Simulation summary

r2SCAN+SOC gives Hg$_4$Mg$_2$Se$_5$Te [P3m1] a volume of 29.3 Å³ per atom.

PBEsol gives In3AlSbP3 [Pmm2] a lowest optical phonon at the zone centre (negative if imaginary) of 58.96 cm⁻¹.

PBEsol+SOC gives A15 SnV$_3$ [Pm$\bar{3}$n] (-1.5% uniaxial strain along [110], other dimensions held) a density of states within about 0.2 eV of the Fermi level of 1.602 states/eV per atom.

HSE06 predicts that AlInLi$_2$SeS$_3$ [P1] has a calculated smallest direct gap of 3.750 eV.

vdW-DF3-opt2 gives Zn$_2$Pb$_2$MgSe$_5$ [I$\bar{4}$m2] a formation energy of -0.59 eV per atom.

r2SCAN+SOC gives TiV2C2 [C2/m] a calculated band gap of 0.00 eV.

HSE06 gives KLiS [P-6m2] a calculated band gap of 3.67 eV.

As measured, LiO (P63/mmc) has an optical gap of 3.0 eV (powder, 295 K, UV/Vis diffuse reflectance). HISS predicts that hexagonal dilithium peroxide [P6$_3$/mmc] has a calculated smallest direct gap of 5.636 eV.

HISS predicts that CuPdEu$_2$P$_2$ [P$\bar{6}$m2] has a density of states within about 0.2 eV of the Fermi level of 0.188 states/eV per atom, a spin polarisation near the Fermi level of 30.56 % and a largest spin moment on one atom of 6.949 μB.

As measured, FeGe (cubic B20, P213) has a highest zone-centre phonon of 290 cm⁻¹ (single crystal, far-infrared reflectivity). PBEsol gives hexagonal iron monogermanide (remark: without LO-TO splitting) a highest zone-center phonon of 346 cm⁻¹.

PBEsol predicts that RhNb$_3$ [Pm$\bar{3}$n] (+1% uniaxial strain along [110], other dimensions held) has a lowest optical phonon at the zone centre (negative if imaginary) of 104.6 cm⁻¹.

PET-OMat-S (machine-learned potential) predicts that RhRu2Al3 [P4/mmm] has a formation energy of -0.80 eV per atom.